r2SCAN+D3(BJ) predicts that Li5CuNb2S8 in P-4m2, No. 115 (far configuration) has a calculated largest spacing between adjacent energy levels near the Fermi level of 2.250 eV and a calculated HOMO-LUMO gap of 2.250 eV.

HSE06 gives a neutral C vacancy in MgPbC2N4 in C2/m (32-atom cell) a calculated largest spacing between adjacent energy levels near the Fermi level of 1.063 eV and a calculated HOMO-LUMO gap of 0.000 eV.

HSE06 predicts that Sc3InN4 in C2/m has a calculated largest spacing between adjacent energy levels near the Fermi level of 1.881 eV and a calculated HOMO-LUMO gap of 1.881 eV.

PBE0 gives a neutral O vacancy (next to 1 Ti and 2 Zr) in HfZr2TiO8 in Cmmm (24-atom cell) a calculated largest spacing between adjacent energy levels near the Fermi level of 3.403 eV and a calculated HOMO-LUMO gap of 1.160 eV.

HSEsol gives a Te-on-Se substitution in Pb3S2Se in P-3m1, No. 164 (1 of 4 replaced) a calculated largest spacing between adjacent energy levels near the Fermi level of 0.383 eV and a calculated HOMO-LUMO gap of 0.383 eV.

HSE06+D3(BJ) gives InGa2AlAs4 in R3m, No. 160 a calculated largest spacing between adjacent energy levels near the Fermi level of 0.828 eV and a calculated HOMO-LUMO gap of 0.828 eV.

HSE06@PBE gives Pb5S3Se2 in C2/m, No. 12 a calculated largest spacing between adjacent energy levels near the Fermi level of 0.776 eV and a calculated HOMO-LUMO gap of 0.776 eV.

r2SCAN gives InAl2Sb3 in P1, No. 1 a calculated largest spacing between adjacent energy levels near the Fermi level of 1.154 eV and a calculated HOMO-LUMO gap of 1.154 eV.

PBEsol predicts that a C-on-N substitution in baddeleyite-type NbNO (12.5% C substitution) has a calculated largest spacing between adjacent energy levels near the Fermi level of 0.935 eV and a calculated HOMO-LUMO gap of 0.000 eV. Measurements on NbNO (P21/c) find an optical gap of 2.1 eV (at an unstated temperature, on a film).

PBEsol predicts that barium antimonate in P-31m, No. 162 has a calculated largest spacing between adjacent energy levels near the Fermi level of 2.996 eV and a calculated HOMO-LUMO gap of 2.996 eV.

HSEsol gives a Cl-on-S substitution (site 1 of 4) in HfSnS4 in P3m1, No. 156 (1 of 16 replaced) a calculated largest spacing between adjacent energy levels near the Fermi level of 1.538 eV and a calculated HOMO-LUMO gap of 0.000 eV.

r2SCAN+D3(BJ)-ATM gives a neutral Sc vacancy in wolframite-type scandium tantalate (supercell size: 24 atoms) a calculated largest spacing between adjacent energy levels near the Fermi level of 3.330 eV and a calculated HOMO-LUMO gap of 0.000 eV.

HSE06 gives pyrite-type germania a calculated largest spacing between adjacent energy levels near the Fermi level of 2.428 eV and a calculated HOMO-LUMO gap of 2.428 eV. In experiments on GeO2 (amorphous), the optical gap is 5.63 eV.

PBE predicts that neutral antisite Al on the As sublattice in Al2AsSb in R3m, No. 160 (supercell size: 28 atoms) (remark: doubtful: the moment doesn't fit the electron count, so bands are partly filled on this k-mesh) has a calculated largest spacing between adjacent energy levels near the Fermi level of 0.460 eV and a calculated HOMO-LUMO gap of 0.000 eV.

HSE06@PBE predicts that a neutral Te vacancy (site 1 of 3) in WMoSeTe3 in P3m1, No. 156 (supercell size: 24 atoms) has a calculated largest spacing between adjacent energy levels near the Fermi level of 0.759 eV and a calculated HOMO-LUMO gap of 0.759 eV.

PBEsol gives Ge5SiN8 in Pm, No. 6 a calculated largest spacing between adjacent energy levels near the Fermi level of 2.470 eV and a calculated HOMO-LUMO gap of 2.470 eV.

HSE06+D3(BJ) predicts that neutral antisite Te on the Se sublattice in Mg4S2SeTe in P3m1, No. 156 (supercell size: 32 atoms) has a calculated largest spacing between adjacent energy levels near the Fermi level of 2.220 eV and a calculated HOMO-LUMO gap of 2.220 eV.

LDA predicts that Zn substituting for Sb in YGe2SbTe5 in P3m1 (1 in 4) has a calculated largest spacing between adjacent energy levels near the Fermi level of 0.734 eV and a calculated HOMO-LUMO gap of 0.000 eV.

revPBE gives GaAlO3 in Cm a calculated largest spacing between adjacent energy levels near the Fermi level of 3.279 eV and a calculated HOMO-LUMO gap of 3.279 eV. In experiments on GaAlO3 (alloy, R-3c), the band gap is 6.45 eV (film, XPS energy-loss onset).

r2SCAN+D4 gives a neutral Zn interstitial in MgZn3O4 in P3m1, No. 156 (supercell size: 32 atoms) a calculated largest spacing between adjacent energy levels near the Fermi level of 0.830 eV and a calculated HOMO-LUMO gap of 0.561 eV. When Mg0.25Zn0.75O (alloy, wurtzite, P63mc) is measured, the band gap is 3.8 eV (film, 300 K, optical absorption).

PBE predicts that Ag2InGaS4 in I-4 has a calculated largest spacing between adjacent energy levels near the Fermi level of 0.623 eV and a calculated HOMO-LUMO gap of 0.623 eV.

HSE03 gives a neutral O vacancy (next to 2 Cd and 4 Mg) in Mg2CdZnO4 in P4/mmm, No. 123 (supercell size: 32 atoms) a calculated largest spacing between adjacent energy levels near the Fermi level of 2.165 eV and a calculated HOMO-LUMO gap of 2.165 eV.

PBE predicts that an In-on-Al substitution (site 3 of 4) in Al4P3As in R3m, No. 160 (1 of 16 replaced) has a calculated largest spacing between adjacent energy levels near the Fermi level of 1.397 eV and a calculated HOMO-LUMO gap of 1.397 eV.

LDA predicts that Bi substituting for Mn in K2MnTe2 in C2/c (1 in 6) has a calculated largest spacing between adjacent energy levels near the Fermi level of 0.572 eV and a calculated HOMO-LUMO gap of 0.271 eV.

GLLB-SC predicts that Ga3Nb3N8 in P-6, No. 174 (remark: doubtful) has a calculated largest spacing between adjacent energy levels near the Fermi level of 1.885 eV and a calculated HOMO-LUMO gap of 1.885 eV.

HSE06 predicts that ScInGa2O6 in P-3m1, No. 164 has a calculated largest spacing between adjacent energy levels near the Fermi level of 3.583 eV and a calculated HOMO-LUMO gap of 3.583 eV.

HSE06 predicts that a Fe-on-Ti substitution in trirutile-type lithium hexafluorotitanate (1 of 4 replaced) (remark: doubtful) has a calculated largest spacing between adjacent energy levels near the Fermi level of 2.158 eV.

r2SCAN predicts that cobalt chromite in I41/amd, No. 141 has a calculated largest spacing between adjacent energy levels near the Fermi level of 1.578 eV and a calculated HOMO-LUMO gap of 1.578 eV. Experiment gives CoCr2O4 (Fd-3m) a band gap of 2.5 eV (single crystal, 10 K, optical conductivity onset from reflectivity).

PBEsol predicts that a neutral N vacancy (next to 2 Al and 2 B) in GaAlB2N4 in Amm2, No. 38 (supercell size: 32 atoms) has a calculated largest spacing between adjacent energy levels near the Fermi level of 1.746 eV and a calculated HOMO-LUMO gap of 0.242 eV.

HSE06 predicts that a Si-on-As substitution (site 4 of 6) in GaAl5As6 in P3m1, No. 156 (4.17% Si substitution) has a calculated largest spacing between adjacent energy levels near the Fermi level of 1.607 eV and a calculated HOMO-LUMO gap of 0.000 eV.

PBEsol gives a neutral N vacancy (site 1 of 4) in YScIn2N4 in Pmm2, No. 25 (supercell size: 32 atoms) a calculated largest spacing between adjacent energy levels near the Fermi level of 0.685 eV and a calculated HOMO-LUMO gap of 0.000 eV.

PBE gives ZrSnHf2Si4O16 in Immm a calculated largest spacing between adjacent energy levels near the Fermi level of 2.135 eV and a calculated HOMO-LUMO gap of 2.135 eV.